DFT results

r2SCAN predicts that orthorhombic LuFePt in No. 74 has a net spin moment of 0.85 Bohr magnetons per atom. PBE+D3(BJ) gives orthorhombic BaSrF2Cl2 in No. 74 (+1% strain along the [010] axis, no transverse cell relaxation) a harmonic mean of the directional hole effective masses of 1.504 m₀, a strain energy per atom of 0.509 meV/atom and a longitudinal stress in uniaxial tension (+) or compression (−) of 0.732 GPa. LAK predicts that Zr2Ti2NbN5 in Immm (+3% biaxial strain in the (100) plane, other dimensions held) has a computed band-gap energy of 0.00 eV. r2SCAN predicts that tetragonal W2MoGe3Si3 in No. 107 (+2% biaxial strain parallel to (001)) has a computed band-gap energy of 0.00 eV. PBE+D3(BJ) predicts that trigonal TaW3S4Se4 in No. 156 (-1% axial strain in the [1-100] direction) has an a of 3.230 Å, a c of 24.83 Å, a theoretical density of 8.653 g cm⁻³, a mean distance to the closest neighbouring atom of 2.468 Å, a shortest Ta–neighbor distance in the first coordination shell of 2.447 Å and a longest Ta–neighbour distance in the first coordination sphere of 2.456 Å. PBE gives tetragonal NaLaRu2O6 in No. 121 a formation energy per atom of -1.66 eV atom⁻¹. PBE gives orthorhombic LuNiGa4 in No. 63 an a of 4.072 Å, a unit cell dimension b of 15.05 Å and a c of 6.600 Å. optB88-vdW gives SnSi2Ge3 in P3m1 (-0.5% biaxial strain in the (0001) plane) a density of states within about 0.2 eV of the Fermi energy of 0.041 states/eV per atom. CHGNet 0.3.0 (machine-learned potential) predicts that LaAg2 in P6/mmm has a volume of 25.3 Å^3/atom. PBEsol gives tetragonal Hf2SiGeO8 in No. 82 an average electron effective mass of 1.22 m₀. r2SCAN+rVV10 predicts that Rh3PtNi2Al6 in P4mm (-2.25% biaxial strain in the (001) plane) has a volume of 12.7 Å^3/atom. r2SCAN gives rhombohedral CuCrS2 in No. 160 (+2% biaxial strain parallel to (0001)) a volume of 16.8 Å^3/atom. When unstrained CuCrS2 (R3m) is measured, the volume is 16.35 Å³/atom (300 K, diffraction). LDA predicts that triclinic ScInTiSiO7 in No. 1 has a formation energy per atom of -3.05 eV atom⁻¹. SevenNet-0 (machine-learned potential) gives wurtzite CdTe in P63mc (-3% biaxial strain in the (0001) plane) a strain energy per atom of 11.31 meV/atom and an avg. in-plane stress (+ = tension) of -1.617 GPa. PBE0@PBE predicts that tetragonal Li3PS2Se2 in No. 113 (Cmm2 atomic arrangement with 29% mixed pairs) (remark: doubtful: the cells may differ in a second way, such as a distortion that only some of them made, so their differences needn't come from the stated change) has a computed band-gap energy of 3.73 eV. PBE gives tetragonal Sm4Co3Ga16 in No. 123 an a of 6.083 Å and a c of 11.27 Å. In the lab, Sm4Co3Ga16 (P4/mmm) shows a = 6.062, c = 11.149 Å (293 K, diffraction).